Simulation summary

We ran DFT (PBE) on CuRu2P2I2 [F-43m] (-0.5% uniaxial strain along [111]) (remark: doubtful) and found that its σ (uniaxial, tension positive) is -0.562 GPa.

We ran DFT (PBE) on an ultrathin sheet of GeSe and found that its calculated E$_g$^dir is 0.707 eV.

We ran DFT (PBE) on Ge2OF5 [C2/m] and found that its cell volume per atom is 12.2 A^3/atom.

When Ta$_2$NbWO$_8$ [P$\bar{1}$] is calculated with DFT (PBE) (remark: doubtful: it includes the strain energy of another functional's geometry), the E$_f$ is -2.36 eV per atom.

When In8Te3Se3S2 [Pm] (+1% biaxial strain in the (001) plane) is calculated with LAK, the calculated E$_g$^dir is 0.812 eV.

We ran HSE06@PBE on HgZnS2 [P3m1] (+1.5% uniaxial strain along [11-20]) and found that its calculated E$_g$^dir is 1.428 eV.

We ran rev-vdW-DF2 on GeBi$_2$Sb$_2$Te$_7$ [P$\bar{3}$m1] (under biaxial strain of -3.6% in the (0001) plane) and found that its cell volume per atom is 31.3 A^3/atom.

We ran GW (G0W0@PBE) on Sr$_2$PdO$_3$ [Immm] (+2% axial strain in the [001] direction) and found that its calculated band-gap energy is 1.58 eV.

When BaSrTi$_2$O$_6$ [Imm2] is calculated with DFT-LDA, the calculated E$_g$^dir is 1.931 eV. Experiment gives BaSrTi2O6 (alloy, Pm-3m) a smallest direct gap of 3.96 eV (film, optical transmittance).

We ran DFT (PBE) on GaAl$_3$O$_6$ [R3] and found that its electron effective mass is 0.38 m_e.

When W$_2$PtNi [Pmmm] is calculated with r2SCAN meta-GGA, the calculated band-gap energy is 0.00 eV.

We ran optB88-vdW on NaLaTi2O6 [I-42m] (at 2 GPa) (remark: doubtful) and found that its electron effective mass is 0.70 m_e.